Simulation summary

At the r2SCAN+rVV10 level, ferrous selenide (Cmme) (under uniaxial strain of -1.5% in the [010] direction) shows a magnetization M of 0.00 Bohr magnetons per atom.

According to MACE-MPA-0 (machine-learned potential), Ge2TiZr (Pmmn) has a highest Γ-point phonon frequency of the simulation cell of 245.7 cm^-1.

According to HSE06@PBE, 4H-carborundum (biaxially strained by +0.75% in the (0001) plane) has a calculated electronic band gap of 3.18 eV. Experiment gives unstrained SiC (4H, P63mc) a band gap of 3.2 eV (300 K).

At the DFT-HSE06 level, tin(II) sulfide (P63mc) shows a calculated electronic band gap of 1.23 eV. Measurements on SnS (orthorhombic, Pnma) find a band gap of 1.08 eV.

At the MACE-MPA-0 (machine-learned potential) level, Co4GeSn (P-6m2) shows a wavenumber of the lowest-lying optical phonon at the Brillouin zone centre (negative if imaginary) of -89.07 cm^-1.

According to DFT-r2SCAN, Ge2SSe3 (C2) (-1.6% uniaxial strain along [001]) has a wavenumber of the lowest-lying optical phonon at the Brillouin zone centre (negative if imaginary) of 56.94 cm^-1, a mean clamped-ion dielectric constant of 6.318 and an isotropically averaged refractive index n(λ → ∞) of 2.514.

According to rVV10, ReTe8W3 (P-6m2) (external pressure of 4.5 GPa) has a unit-cell parameter a of 3.539 Å, a c of 27.06 Å, a crystal density of 9.950 g/cm^3, an average nearest-neighbor distance ⟨dNN⟩ of 2.737 Å and a ⟨dNN⟩ (Te site, 3-fold coordination) of 2.737 Å.

According to DFT-PBEsol, CNNb2 (P3m1) has a density of states within about 0.2 eV of the Fermi energy of 0.698 states/eV per atom and an average Fermi velocity of 3.328 10⁵ m/s.

At the GFN1-xTB (tight binding) level, Ge9Sn (R3m) (under uniaxial strain of -1.2% in the [1-100] direction) (remark: doubtful: the k-mesh, or the interpolation on it, may be too coarse) shows a density of states within about 0.2 eV of the Fermi energy of 0.058 states/eV per atom.

At the DFT (LDA) level, zinc-blende magnesia shows an E_form of -2.88 eV/atom. In the lab, MgO (fcc, Fm-3m) shows a formation enthalpy of -143.84 kcal/mol (298 K).

At the AM05 level, AlGa2LuO6 (R3) (remark: doubtful: it includes the strain energy of another functional's geometry) shows an E_form of -2.54 eV/atom.

At the MACE-MPA-0 (machine-learned potential) level, BaAl2SnO6 (R32) (at 1.5 GPa) shows a volume per atom of 11.5 Å^3/atom.

At the GFN1-xTB (tight binding) level, Ge7Si4Sn3 (R3m) (ordered, space group R3m, 14% unlike pairs) shows a relative energy vs. the R3m ordering with 29% heteroatomic pairs of 9.792 meV atom⁻¹.

According to AM05, CoGa4Th (Cmcm) has a calculated electronic band gap of 0.00 eV. In experiments on it, the band gap is 0 eV (metallic, no gap).

According to B3LYP, In3PSb2 (I-4m2) has a calculated electronic band gap of 0.35 eV.

According to AM05, Zn6GaAl3O12 (Cm) (+2% biaxial strain in the (001) plane, other dimensions held) has a calculated electronic band gap of 1.51 eV.

At the PBE+U level, Li4CrNi3O8 (R-3m) shows a volume per atom of 8.8 Å^3/atom.

According to DFT (LDA), ReS8W3 (Pmm2) (under uniaxial strain of -1.2% in the [001] direction) has a calculated electronic band gap of 0.00 eV.

According to DFT-PBEsol, NaPSr (P-62m) (biaxially strained by +1% in the (0001) plane) has a strain energy of 1.311 meV atom⁻¹ and an average in-plane stress (tensile positive) of 0.829 GPa.

At the LAK level, a 2D sheet of germanium(II) sulfide shows an electron effective mass m* of 0.11 m0.

According to DFT-r2SCAN, K3Mn2O4 (Fddd) has a magnetization M of 1.00 Bohr magnetons per atom.

According to DFT-r2SCAN, SrAl2SnO6 (I-42m) has a volume per atom of 10.3 Å^3/atom.

According to r2SCAN+rVV10, PbGe3Se4 (Pm) (+3% biaxial strain in the (001) plane, other dimensions held) has an average nearest-neighbor distance ⟨dNN⟩ of 2.597 Å, a shortest bond length from Pb to its first coordination sphere of 2.868 Å and a longest Pb bond length in the first coordination shell of 3.623 Å.

According to DFT-PBE, Cr2Mo5N8W (Cm) has a density of states within about 0.4 eV of the Fermi energy of 0.459 states/eV per atom.

At the PET-MAD-S 1.6 (machine-learned potential) level, wurtzite gallium(III) nitride shows a Hill-averaged shear modulus GH of 109.4 GPa, a Hill Young's modulus EH of 275.0 GPa, a C11 of 348.3 GPa, a C12 of 127.0 GPa, a C13 of 92.00 GPa and a C33 of 378.4 GPa. When it is measured, the shear modulus is 118 GPa, the Young's modulus is 295 GPa (nanoindentation), the C11 is 390 GPa (single crystal, 300 K), the C12 is 145 GPa (wurtzite, single crystal, bulk), the C13 is 92 GPa (wurtzite, single crystal, 303 K, resonant ultrasound spectroscopy with laser-Doppler interferometry) and the C33 is 387 GPa (wurtzite, 300 K).

At the DFT (LDA) level, SnO2 (P-3m1) shows a volume per atom of 13.0 Å^3/atom. As measured, SnO2 (P42/mnm) has a volume of 11.97 Å³/atom (diffraction).

According to TPSS, CoV3 (Pm-3n) (remark: doubtful: it includes the strain energy of another functional's geometry) has an E_form of -0.19 eV/atom.

According to DFT-PBEsol, cubic perovskite rubidium manganese trifluoride (biaxially strained by +2% in the (001) plane) has a magnetization M of 0.00 Bohr magnetons per atom.

According to MACE-MPA-0 (machine-learned potential), Al5As2PSb2 (Cm) (remark: without LO-TO splitting) has an ω_max(Γ) of 388 cm^-1.

According to DFT-PBEsol, HfZr3O8 (C2/c) has a calculated minimum vertical band gap of 4.136 eV.

According to DFT-PBE, RuNbN2 (P4/mmm) (remark: doubtful: the cell is unstable against strain in DFT) has a C11 of 428.9 GPa, a C12 of 304.1 GPa, a C13 of 158.8 GPa, a C33 of 667.9 GPa and a C44 of -29.33 GPa.

According to DFT-PBE, Sr2MgMoO6 (I4/m) has a volume per atom of 12.7 Å^3/atom. In experiments on Sr2MgMoO6 (P-1), the volume is 12.27 Å³/atom (diffraction).